Computed values

Hf2Zn in I4/mmm
functional: derived from r2SCAN and from the RPA on formation and cohesion (on r2SCAN's orbitals)
absolute difference between the RPA and DFT formation energies: 0.052 eV atom⁻¹

Ga3Ni4Mn in R-3m
functional: DFT (r2SCAN)
remark: not an altermagnet
spin polarisation of the current along its most favourable direction: 0.00 %
maximum altermagnetic spin splitting: 0.00 eV
average altermagnetic spin splitting: 0.000 eV

Sr3AlN3 in P63/m, (10-12) surface
functional: DFT (r2SCAN)
surface energy per unit area: 0.77 J m-2

Ga3Mn2 in I4/mmm
functional: DFT (r2SCAN)
cell volume per atom: 14.5 Å³/atom

GaMgF5 in C2221, gap: G0W0, wavelength: 157, thickness: 500
functional: G0W0 from r2SCAN
theoretical G₀W₀ quasiparticle gap to which the spectrum is aligned: 11.05 eV

ScRbHBP2O9 in P-1
functional: DFT (r2SCAN)
cell volume per atom: 12.4 Å³/atom
lab value: volume 12.35 Å³/atom (293 K, diffraction)

wurtzite InN in P63mc
functional: DFT (r2SCAN)
cell volume per atom: 15.6 Å³/atom
lab value: volume 15.39 Å³/atom (diffraction)

RuY2(310) in I4/mcm
functional: DFT (r2SCAN)
surface energy per unit area: 1.06 J m-2

β-Zr2N2S(10-10)
functional: DFT (r2SCAN)
surface energy per unit area: 1.25 J m-2

stannite CdAg2GeSe4
functional: r2SCAN+rVV10
net magnetic moment μ: 0.00 μ_B/atom

WLu6O12 in R-3
functional: DFT (r2SCAN)
modulus of rigidity: 75 GPa
elastic modulus (E): 196 GPa

Ta3SiC in Pnma
functional: DFT (r2SCAN)
K0: 251 GPa

Ca3BN3 in P4/mmm
functional: DFT (r2SCAN)
E_f: -1.28 eV atom⁻¹

Mg2In in P-62m
functional: DFT (r2SCAN)
modulus of rigidity: 18 GPa
elastic modulus (E): 48 GPa

Tm3Dy2Ge4 in P21/c
functional: hybrid DFT (HSE06)
remark: 4f levels left out
theoretical bandgap energy: 0.00 eV

NiZr2As2 in P63/mmc
functional: DFT (r2SCAN)
cell volume per atom: 17.5 Å³/atom